- rhombohedral LaGaO3, Al substituting for Ga, substituted fraction x = 1/8: DD-RSH-CAM calculated largest energy gap near the Fermi level 6.968 eV, calculated HOMO-LUMO gap 6.968 eV; vs experiment: undoped LaGaO3 (Pnma): band gap 4.4 eV
- Hf2Se3 (R-3), S substituting for Se, 16.7% S: r²SCAN cell length a 6.419 angstrom, cell parameter along the c axis 18.77 angstrom, doped-site bond distance d_avg, averaged over the 4 nearest neighbours 2.571 angstrom, ΔV/V (per-atom volumes) -1.984 %